{"compound": "BaNi2Zn3", "space_group": "Cmcm", "method": "vdW-DF2", "density of states within about 0.4 eV of the Fermi level [states/eV per atom]": 0.571}
{"compound": "Ge9S9AsSe8", "system": "2D slab, close pair", "method": "PBEsol", "remark": "doubtful: the cell's symmetry or starting geometry may have kept it from a lower structure", "interaction energy of the pair (negative for attraction) [eV]": -1.211}
{"compound": "delafossite AgAlO2", "space_group": "R-3m", "method": "LDA", "volume [Å³ per atom]": 11, "experiment": "AgAlO2 (P63/mmc): volume 11.09 Å³/atom (diffraction)"}
{"compound": "Sn5CdSe6", "space_group": "C2/m", "method": "PET-MAD-S 1.6 (machine-learned potential)", "formation energy [eV per atom]": -0.5}
{"compound": "BaCa2Au2 (010)", "space_group": "Cmc21", "system": "14.6 Å film", "method": "r2SCAN", "calculated band gap [eV]": 0.0}
{"compound": "Ba2IrMnO6", "space_group": "Fm-3m", "system": "V(Mn)× defect, 40-atom cell", "method": "HSE06", "remark": "doubtful", "net spin moment of the cell [μB]": 5.748, "largest spin moment on one atom [μB]": 3.885}
{"compound": "Nb2VC2 (001)", "space_group": "C2/m", "system": "22.1 Å film", "method": "PBEsol", "work function [eV]": 3.3}
{"compound": "CdMgZn4Te6", "space_group": "Cm", "method": "PBEsol", "formation energy [eV per atom]": -0.4}
{"compound": "Cs2SnHg2Te4 (100)", "space_group": "C2/m", "system": "8.1 Å film", "method": "vdW-DF3-opt2", "electron affinity [eV]": 3.6}
{"compound": "Sc2Ni6Si", "space_group": "P-3m1", "system": "(0001) surface, 15.9 Å film", "method": "PBEsol", "work function [eV]": 4.7}
{"compound": "MgAgZn2 (100)", "space_group": "I-4m2", "system": "6.1 Å film", "method": "r2SCAN", "remark": "doubtful: the cell's symmetry or starting geometry may have kept it from a lower structure", "distance between the film's outermost nuclei [Å]": 4.615, "shortest distance between two atoms [Å]": 2.661}
{"compound": "Ca2Rh3NiGa4", "space_group": "P-4m2", "system": "neutral Ga-on-Ca antisite, 30-atom cell", "method": "r2SCAN", "mean outward shift of the defect site's first shell of neighbours [Å]": -0.069, "largest shift of a host atom [Å]": 1.250}
{"compound": "AlSiCN (11-20)", "space_group": "P3m1", "system": "7.7 Å film", "method": "MVS", "ionization potential [eV]": 5.5}
{"compound": "HfZr2TiMo2O12", "space_group": "P1", "method": "r2SCAN", "calculated band gap [eV]": 0.0}
{"compound": "PtNiCu6", "space_group": "C2/m", "system": "Pt(Cu)× defect (next to 8 Cu, 1 Ni and 3 Pt), 32-atom cell, from the pure elements", "method": "HSE06", "remark": "doubtful: it includes the strain energy of another functional's geometry", "formation energy [eV]": 0.1}
{"compound": "MgV2O5", "space_group": "Cmcm", "system": "W(V) defect, 1 in 12", "method": "r2SCAN", "lattice constant a [Å]": 3.680, "lattice constant b [Å]": 10.03, "lattice constant c [Å]": 11.05, "mean distance from the doped site to its nearest neighbour [Å]": 1.718, "change in volume per atom [%]": 1.134}
{"compound": "Zr4Sb2AsP", "space_group": "P-3m1", "system": "neutral Zr vacancy (3-fold site), 32-atom cell, from the pure elements", "method": "r2SCAN+SOC", "remark": "doubtful: it includes the strain energy of another functional's geometry", "formation energy [eV]": 3.7}
{"compound": "NbNi8", "system": "film, in (100) orientation,, about 11 Å thick ({110} on the underlying cubic axes), with Pd for the outermost Ni", "method": "HSE06", "remark": "doubtful", "work function [eV]": 4.5}
{"compound": "MgCu5", "space_group": "P6/mmm", "system": "V(Mg)× defect, 36-atom cell", "method": "LDA", "density of states within about 0.4 eV of the Fermi level [states/eV per atom]": 0.312}
{"compound": "InAl3Sb4", "space_group": "R3m", "method": "r2SCAN", "formation energy [eV per atom]": -0.2}
{"compound": "CdHg2Se3 (010)", "space_group": "Cc", "system": "6.5 Å film", "method": "PBEsol", "calculated smallest direct gap [eV]": 0.862}
{"compound": "La2Ir2Pt2P3 (100)", "space_group": "I-4m2", "system": "4.1 Å film", "method": "r2SCAN+SOC", "density of states within about 0.2 eV of the Fermi level [states/eV per atom]": 0.603}
{"compound": "Mo2V2S5Te3", "space_group": "P3m1", "method": "rVV10", "density of states within about 0.4 eV of the Fermi level [states/eV per atom]": 0.436, "spin polarisation near the Fermi level [%]": -20.00, "largest spin moment on one atom [μB]": 0.724}
{"compound": "Mg2Au3Ag3 (100)", "space_group": "Immm", "system": "9.6 Å film", "method": "PET-OMat-S (machine-learned potential)", "surface energy [J/m²]": 0.7}
{"compound": "HfRh3Ge2", "space_group": "P63/mmc", "system": "Ta substituting for Hf, 1 in 6", "method": "r2SCAN", "substitution energy [eV]": 1.6}
{"compound": "Ta4B3Sn", "space_group": "P63/mmc", "system": "V(Ta)× defect (3-fold site), 48-atom cell", "method": "r2SCAN", "mean outward shift of the defect site's first shell of neighbours [Å]": -0.033, "largest shift of a host atom [Å]": 0.044}
{"compound": "GeSiCSn", "space_group": "Pm", "system": "V(Sn)× defect (site 1 of 2), 32-atom cell", "method": "PBEsol", "density of states within about 0.4 eV of the Fermi level [states/eV per atom]": 0.163}
{"compound": "In2Al3P2As3", "space_group": "Cm", "system": "neutral Al-on-P antisite (next to 4 Al), 30-atom cell, from the pure elements", "method": "LDA", "remark": "doubtful: it includes the strain energy of another functional's geometry", "formation energy [eV]": 3.5}
{"compound": "TiVGe", "space_group": "I4/mmm", "system": "(001) surface, 20.8 Å film", "method": "optB88-vdW", "remark": "doubtful: it includes the strain energy of another functional's geometry", "surface energy [J/m²]": 1.8}
{"compound": "SrCa2LaIr", "space_group": "P4/mmm", "system": "neutral Ca-on-Sr antisite, 30-atom cell, from the pure elements", "method": "r2SCAN", "formation energy [eV]": 0.0}
{"compound": "Fr3Bi (110)", "space_group": "Fm-3m", "system": "6.6 Å film", "method": "r2SCAN", "electron affinity [eV]": 1.8}
{"compound": "TlHgCl3 (010)", "space_group": "Pnma", "system": "8.6 Å film", "method": "PBEsol", "calculated band gap [eV]": 2.8, "experiment": "bulk TlHgCl3 (Pnma): band gap 2.74 eV (single crystal, 292 K, optical absorption edge)"}